{"compound": "Zr2AlGe2Sb", "space_group": "Cmcm", "method": "DFT (r2SCAN)", "bulk modulus B0 [GPa]": 107}
{"compound": "beta-manganese(II) sulfide", "space_group": "F-43m", "method": "DFT (r2SCAN)", "bulk modulus B0 [GPa]": 60, "experiment": "MnS (Fm-3m): bulk modulus = 74 GPa (powder, X-ray diffraction in a diamond anvil cell)"}
{"compound": "Pa2SnO6", "space_group": "P-1", "method": "r²SCAN+rVV10", "bulk modulus B0 [GPa]": 108}
{"compound": "Mg4(CN2)3Cl2", "space_group": "P-3m1", "method": "r²SCAN+rVV10", "bulk modulus B0 [GPa]": 52}
{"compound": "NaLaO2 (sodium lanthanum oxide)", "space_group": "R-3m", "method": "DFT (r2SCAN)", "bulk modulus B0 [GPa]": 95}
{"compound": "LiMgSn2Ta3WO16", "space_group": "P-42_1m", "method": "DFT (r2SCAN)", "bulk modulus B0 [GPa]": 157}
{"compound": "VCoNi2", "space_group": "Cmcm", "method": "DFT (r2SCAN)", "bulk modulus B0 [GPa]": 224}
{"compound": "Ba3MgGe2O8", "space_group": "P-3", "method": "DFT (r2SCAN)", "bulk modulus B0 [GPa]": 91}